Computed values

When CuAu (P4/mmm) is measured, the volume is 14.39 Å³/atom (diffraction). We ran OFR2 on tetra-auricupride (CuAu) and found that its atomic volume is 14 Å3/atom. We ran LDA on orthorhombic In2NaI3 (Immm, No. 71) and found that its atomic volume is 36 Å3/atom. When orthorhombic MoNbSe3Te (Pmn21, No. 31) is calculated with r2SCAN+D3(BJ), the atomic volume is 22 Å3/atom. When hexagonal GaPtU (P-62m, No. 189) is calculated with LDA, the atomic volume is 18 Å3/atom. When cubic GaRbCs2F6 (Fm-3m, No. 225) is calculated with HSE06, the atomic volume is 20 Å3/atom. We ran PBEsol on rhombohedral BiInS2 (R-3m, No. 166) and found that its atomic volume is 25 Å3/atom. We ran MS-PBEl on monoclinic Zn2Ba4PNAs2 (Pm, No. 6) and found that its atomic volume is 29 Å3/atom. We ran MACE-MPA-0 (machine-learned potential) on tetragonal NbHfAlO6 (P42nm, No. 102) and found that its atomic volume is 11 Å3/atom.